Calculated properties

formula; symmetry; case; measured; functional; result
La2Ag2Cu; C2/m; -; -; PET-MAD-S 1.6 (machine-learned potential); "GH 16.94 GPa; Hill-averaged Young's modulus 46.53 GPa; Poisson's ratio from the Hill-averaged bulk and shear moduli 0.374; aggregate compressional wave velocity VP 3.345 km s⁻¹; S-wave velocity of the polycrystalline material 1.503 km s⁻¹; θD from the mean sound velocity 173.4 K"
Nb2RuIrO8; Imm2; biaxially strained by +0.5% in the (001) plane; -; TPSS; "electronic DOS in a window of about ±0.4 eV centered on the Fermi energy 0.246 states/eV per atom; spin polarization P close to the Fermi level -29.86 %; largest on-site spin moment 0.633 μ_B"
Cs2AgAuS2; P-6m2; P-6m2 chemical order, 0% hetero-pairs; -; GGA-PBEsol; "lattice parameter along the a axis 4.307 Å; c 10.49 Å; density 6.254 g cm⁻³; ⟨dNN⟩ 2.859 Å"
Ba2MnZn2As2O2; I4/mmm; spins ferromagnetic; -; DFT-LDA; total magnetic moment per atom 0.51 Bohr magnetons per atom
PbIrF6; R-3; -; -; DFT-LDA; "electronic DOS in a window of about ±0.2 eV centered on the Fermi energy 0.885 states/eV per atom; spin polarization P close to the Fermi level -83.45 %; largest on-site spin moment 0.624 μ_B"
Ta2B; I4/mcm; +3% biaxial strain in the (001) plane; unstrained Ta2B (I4/mcm): volume = 13.56 Å³/atom (diffraction); GGA-PBEsol; cell volume per atom 13.9 Å³/atom
Cs3RbIr2Cl2Br10; Pmm2; at 2 GPa; -; GGA-PBEsol; electronic DOS in a window of about ±0.4 eV centered on the Fermi energy 0.655 states/eV per atom
Ba3ScAlO6; Cmcm; -; -; r2SCAN meta-GGA; formation enthalpy -3.23 eV atom⁻¹